Simulation summary

tetragonal NbZrO4 (P-4m2, tetragonal) by PBE → volume 11.1 Å³/atom
trigonal Mo3ReS6Se2 (P3m1, trigonal) by rev-vdW-DF2 → volume 18.4 Å³/atom
rhombohedral Ag2BiPO6 (R3, rhombohedral), -2.4% uniaxial strain along [0001] by LDA → volume 12.0 Å³/atom
hexagonal TaCo6Ge6 (P6/mmm, hexagonal) by PBEsol → volume 12.6 Å³/atom
TaSe4 (P4/mcc) by r²SCAN → volume 22.9 Å³/atom
RhCu (P3m1) by MACE-MPA-0 (machine-learned potential) → volume 13.3 Å³/atom
trigonal ordered In0.5Al0.25Ga0.25As (P3m1, trigonal) by PBE → volume 26.6 Å³/atom
tetragonal ordered Ge0.5Sn0.5S0.5Te0.5 (P4/mmm, tetragonal) by PET-OMat-S (machine-learned potential) → volume 26.9 Å³/atom
rhombohedral TaW2N3 (R32, rhombohedral), +3% biaxial strain in the (0001) plane by PBE → volume 11.0 Å³/atom
orthorhombic NbMoSe4 (Pmma, orthorhombic), at 2 GPa by r²SCAN+rVV10 → volume 20.5 Å³/atom
monoclinic Bi2TaPO8 (Cm, monoclinic) by MACE-MPA-0 (machine-learned potential) → volume 12.7 Å³/atom
2H-WSe2 (P63/mmc), +1.2% biaxial strain in the (0001) plane by PBE+D3(BJ) → volume 20.2 Å³/atom [experiment: unstrained WSe2 (P63/mmc): volume = 20.15 Å³/atom (diffraction)]